Computed values

vdW-DF-cx predicts that MgZnO2 [Pm] (-2% biaxial strain in the (010) plane) has a calculated VBM–CBM gap of 1.81 eV. Experimentally, MgZnO2 (alloy, P63mc) has a band gap of 4.5 eV (film).

HSEsol+SOC gives sodium fluoride [Fm-3m] (in the AgF lattice) a calculated VBM–CBM gap of 7.52 eV. In experiments on unstrained NaF (Fm-3m), the band gap is 11.5 eV (approximate).